DFT results

Os$_{5}$Sn$_{2}$Si (space group I4/mmm) | DFT (PBEsol) | bulk modulus K 241 GPa
MgY$_{2}$SnO$_{6}$ (space group P$\bar{6}$m2) | MACE-MPA-0 (machine-learned potential) | G$_{H}$ 54.16 GPa | aggregate Young's modulus Y (VRH) 144.0 GPa | elastic stiffness coefficient c$_{11}$ 204.8 GPa | elastic stiffness coefficient c$_{12}$ 124.9 GPa | elastic stiffness coefficient c$_{13}$ 97.26 GPa | elastic stiffness coefficient c$_{33}$ 218.1 GPa
In$_{2}$Ga$_{2}$PSb$_{3}$ (space group P4mm) | AM05 (remark: doubtful: the cells may differ in a second way, such as a distortion that only some of them made, so their differences needn't come from the stated change) | near-Fermi-level density of states (DOS, window half-width ≈ 0.2 eV) 0.524 states/eV per atom
Sc$_{5}$Ag$_{4}$Cd (space group P4/mmm) | MS2 (remark: doubtful: it includes the strain energy of another functional's geometry) | E$_{f}$ -0.31 eV per atom
Mn$_{2}$Fe$_{2}$Co$_{3}$ (space group R3m) | DFT (r2SCAN) | net magnetization 2.68 μB per atom
ordered Hf$_{0.5}$Zr$_{0.5}$Se$_{5}$ (space group Amm2) | r²SCAN+rVV10 | cell volume per atom 26.2 Å3/atom
AgBiSiSe$_{4}$ (space group P1) | hybrid DFT (HSE06) (remark: doubtful: the cells may differ in a second way, such as a distortion that only some of them made, so their differences needn't come from the stated change) | calculated bandgap 1.51 eV
rhombohedral graphite (C) (space group R-3m), +0.75% uniaxial strain along [11-20] | vdW-DF2 | cell volume per atom 9.4 Å3/atom [observed: unstrained C (R-3m): volume 8.74 Å³/atom (diffraction)]